- Hf₂FeSi in Cmcm, No. 63: TM calculated band gap 0.00 eV
- MgMnSe₂ in P-4m2, No. 115, -1% biaxial strain in the (001) plane: evGW@r2SCAN calculated band gap 3.14 eV
- Zr3Rh2Ga4 in P-6, at 4 GPa: DFT-HSE06 calculated band gap 0.00 eV
- Ni₃CuAl₂ in P3m1, No. 156, +1.2% biaxial strain in the (11-20) plane: HISS calculated band gap 0.00 eV
- CaY₃Al₈ in R3m, No. 160, -3% biaxial strain in the (0001) plane: DFT-HSE06 calculated band gap 0.00 eV
- Cd2Zn3Se3Te2 in R3m, at 1.5 GPa: DFT-r2SCAN calculated band gap 0.41 eV
- chrysene (C₁₈H₁₂): HISS calculated band gap 3.43 eV [expt.: optical gap 3.3 eV (20 K, transmission EELS)]
- BaCaZn₄As₄ in Cmmm, No. 65: DFT-PBEsol calculated band gap 0.00 eV
- Fe3Co4Si in I41/amd: PBEsol+DMFT calculated band gap 0.00 eV
- Ca₄ZnO₅ in I4, No. 79, +1% biaxial strain in the (001) plane: DFT-HSE06 calculated band gap 4.66 eV
- Hf2Mo3 in R-3m: r2SCAN-L calculated band gap 0.00 eV
- Ba₂Au₅Sb₂P in P-4m2, No. 115: DFT-HSE06 calculated band gap 0.00 eV
- Hf2CoAl3 in P63/mmc: DFT-r2SCAN calculated band gap 0.00 eV
- Ta₄ReTe₁₀ in Cm, No. 8: HISS calculated band gap 0.00 eV
- C₆H₆IN in P2₁/m, No. 11: r2SCANh calculated band gap 4.45 eV
- Zn₂OCl₂ in Fddd, No. 70, +1% uniaxial strain along [001]: r2SCAN0 calculated band gap 4.98 eV